At the PET-OMAD-S (machine-learned potential) level, Ti2MoPd (space group Fm-3m) (remark: without LO-TO splitting) shows a maximum zone-center phonon frequency (no LO-TO splitting) of 241 1/cm. At the PBEsol level, cubic AlCuPtTi (space group F4̄3m, no. 216) (remark: without LO-TO splitting) shows a maximum zone-center phonon frequency (no LO-TO splitting) of 288 1/cm. At the LDA level, cubic AlTiIrNb (space group F4̄3m, no. 216) (remark: not the ground state; doubtful; without LO-TO splitting) shows a maximum zone-center phonon frequency (no LO-TO splitting) of 312 1/cm. According to PBEsol, tetragonal AlCu₂Ag (space group I4/mmm, no. 139) (remark: without LO-TO splitting) has a maximum zone-center phonon frequency (no LO-TO splitting) of 270 1/cm. Experimentally, unstrained AgSO4 (beta, monoclinic CuSO4-related, P21/c) has a highest zone-centre phonon of 1184 cm⁻¹ (powder, Raman spectroscopy). According to PBEsol, AgSO4 (space group P-1) (-1.5% biaxial strain in the (010) plane) (remark: without LO-TO splitting) has a maximum zone-center phonon frequency (no LO-TO splitting) of 1070 1/cm. At the r2SCAN level, tetragonal RhNiScSi₂ (space group I4̄m2, no. 119) (remark: without LO-TO splitting) shows a maximum zone-center phonon frequency (no LO-TO splitting) of 503 1/cm. At the HSE06 level, orthorhombic Au₄TiMg (space group Cmmm, no. 65) (remark: without LO-TO splitting) shows a maximum zone-center phonon frequency (no LO-TO splitting) of 263 1/cm. Experiment gives BaO (Fm-3m) a highest zone-centre phonon of 146 cm⁻¹ (infrared TO mode). According to PET-OMAD-S (machine-learned potential), NiAs-type BaO (space group P63/mmc) (remark: without LO-TO splitting) has a maximum zone-center phonon frequency (no LO-TO splitting) of 416 1/cm. At the PBEsol level, cubic Laves phase Cr₂Nb (+0.8% strain applied along the [001] axis) (remark: without LO-TO splitting) shows a maximum zone-center phonon frequency (no LO-TO splitting) of 414 1/cm. At the HSE06 level, delta1-molybdenum mononitride (+0.75% shear, axes [11̄00] and [112̄0]) (remark: without LO-TO splitting) shows a maximum zone-center phonon frequency (no LO-TO splitting) of 523 1/cm. At the SevenNet-l3i5 (machine-learned potential) level, tetragonal AgKO (space group P4/nmm, no. 129) (remark: without LO-TO splitting) shows a maximum zone-center phonon frequency (no LO-TO splitting) of 305 1/cm. At the r2SCAN+D3(BJ) level, tetragonal lithium gallium oxide (space group I4̄2d, no. 122) (remark: without LO-TO splitting) shows a maximum zone-center phonon frequency (no LO-TO splitting) of 713 1/cm. According to PBEsol, monoclinic MoTi₄ (space group C2/m, no. 12) (remark: without LO-TO splitting) has a maximum zone-center phonon frequency (no LO-TO splitting) of 236 1/cm. When LiI (Fm-3m) is measured, the highest zone-centre phonon is 144 cm⁻¹ (film, far-infrared transmission). At the rVV10 level, trigonal lithium iodide (space group P3̄m1, no. 164) (remark: without LO-TO splitting) shows a maximum zone-center phonon frequency (no LO-TO splitting) of 290 1/cm. According to HISS, Hf2ZrPb3 (space group Cmmm) (remark: without LO-TO splitting) has a maximum zone-center phonon frequency (no LO-TO splitting) of 206 1/cm. At the r2SCAN level, rhombohedral Bi₂Ag₃K₃ (space group R3̄m, no. 166) (remark: without LO-TO splitting) shows a maximum zone-center phonon frequency (no LO-TO splitting) of 174 1/cm. According to r2SCAN, tetragonal Au₂LaGeSi (space group I4mm, no. 107) (remark: without LO-TO splitting) has a maximum zone-center phonon frequency (no LO-TO splitting) of 346 1/cm. Measurements on unstrained CaWO4 (scheelite, I41/a) find a highest zone-centre phonon of 912 cm⁻¹ (quoted from earlier observation). At the PBEsol level, CaWO4 (space group I41/a) (+1.12% shear strain between [110] and [001]) (remark: without LO-TO splitting) shows a maximum zone-center phonon frequency (no LO-TO splitting) of 906 1/cm. According to HSE06, trigonal Co₂MgSrSi₂ (space group P3̄m1, no. 164) (remark: doubtful; without LO-TO splitting) has a maximum zone-center phonon frequency (no LO-TO splitting) of 326 1/cm. According to MACE-MPA-0 (machine-learned potential), orthorhombic GaZn₂AuBa (space group Imm2, no. 44) (remark: without LO-TO splitting) has a maximum zone-center phonon frequency (no LO-TO splitting) of 147 1/cm. According to PBEsol, In3Ga2N5 (space group I-4m2) (remark: without LO-TO splitting) has a maximum zone-center phonon frequency (no LO-TO splitting) of 629 1/cm. According to PET-MAD-S 1.6 (machine-learned potential), orthorhombic Ti₃WCN (space group Amm2, no. 38) (remark: without LO-TO splitting) has a maximum zone-center phonon frequency (no LO-TO splitting) of 721 1/cm. According to SevenNet-0 (machine-learned potential), rhombohedral Ga₃Co₄Mn (space group R3̄m, no. 166) (-3.6% equibiaxial strain in (0001), other strain components zero) (remark: without LO-TO splitting) has a maximum zone-center phonon frequency (no LO-TO splitting) of 267 1/cm. According to SG4, orthorhombic PbLi₂Se₃ (space group Imm2, no. 44) (remark: without LO-TO splitting) has a maximum zone-center phonon frequency (no LO-TO splitting) of 372 1/cm. At the vdW-DF-C09 level, Sc3CuO (space group Pm-3m) (remark: without LO-TO splitting) shows a maximum zone-center phonon frequency (no LO-TO splitting) of 533 1/cm. According to HSE06, full-Heusler AlCo₂Cr (+2% (001) biaxial strain) (remark: doubtful: the cell isn't fully relaxed; without LO-TO splitting) has a maximum zone-center phonon frequency (no LO-TO splitting) of 311 1/cm. According to Stillinger-Weber (force field), orthorhombic ordered Hg₀.₂₅Zn₀.₇₅Te (space group Amm2, no. 38) (remark: without LO-TO splitting) has a maximum zone-center phonon frequency (no LO-TO splitting) of 273 1/cm. According to HSE06, rhombohedral Ba₂KO₆At (space group R3̄, no. 148) (remark: without LO-TO splitting) has a maximum zone-center phonon frequency (no LO-TO splitting) of 675 1/cm. According to PBEsol, tetragonal Ti₄Ag (space group I4/mmm, no. 139) (lattice parameters set to AgAl₄ values) (remark: without LO-TO splitting) has a maximum zone-center phonon frequency (no LO-TO splitting) of 272 1/cm. According to MACE-MPA-0 (machine-learned potential), monoclinic Ga₅In₂N₄As₃ (space group Cm, no. 8) (remark: without LO-TO splitting) has a maximum zone-center phonon frequency (no LO-TO splitting) of 451 1/cm. At the r2SCAN level, rhombohedral BaRaSe₂ (space group R3̄m, no. 166) (remark: without LO-TO splitting) shows a maximum zone-center phonon frequency (no LO-TO splitting) of 134 1/cm. As measured, unstrained HfSiO4 (I41/amd) has a highest zone-centre phonon of 1022 cm⁻¹ (powder, Raman spectroscopy). At the PBEsol level, tetragonal hafnium orthosilicate (space group I4₁/amd, no. 141) (+1.5% strain applied along the [001] axis) (remark: without LO-TO splitting) shows a maximum zone-center phonon frequency (no LO-TO splitting) of 1003 1/cm.